DFT results

crystal  space group  system  theory  average volume per atom [A^3/atom]  experiment
Ru2Cu  #225  -  DFT (PBE)  15.2  -
Eu3PtPd6B2  #166  -  PBE+U  17.6  -
BaSrHfTiO6  #47  +0.5% biaxial strain in the (001) plane  DFT (PBE)  13.8  -
ScTi3N4  #221  -  DFT (PBEsol)  9.7  -
AlScTa2O8  #3  +2% uniaxial strain along [001]  SevenNet-l3i5 (machine-learned potential)  11.2  -
Cu2SiO4  I41/amd  +0.8% biaxial strain in the (001) plane  DFT (PBE)  11.4  -
In3GaSe2S2  P3m1  at 1.5 GPa  PET-MAD-S 1.6+D3(BJ) (machine-learned potential)  25.4  -
Ba3SrO4  #221  -  optB88-vdW  20.5  -
AuIn2  Fm-3m  -  revPBE+D3(BJ)  23.4  volume = 22.91 Å³/atom (diffraction)
Na3ScF6 (sodium hexafluoroscandate)  #14  -  DFT (PBEsol)  13.1  volume = 13.20 Å³/atom (diffraction)
Mn4Ir3RhSi4  #6  -2.4% uniaxial strain along [010]  DFT (PBE)  13.9  -
CuAl3  #123  -  r2SCAN meta-GGA  14.6  -
Fe4Co5Ni  #123  -3% uniaxial strain along [100]  DFT (PBEsol)  10.8  -
Pb2Pd  #139  -  r2SCAN+rVV10  24.2  Pb2Pd (I4/mcm): volume = 22.95 Å³/atom (diffraction)
MnFe5Ni6  #123  -1% biaxial strain in the (001) plane  MACE-MPA-0 (machine-learned potential)  11.3  -
BaCaTi2O6  P4/mmm  at 8 GPa  DFT (PBE)  11.8  -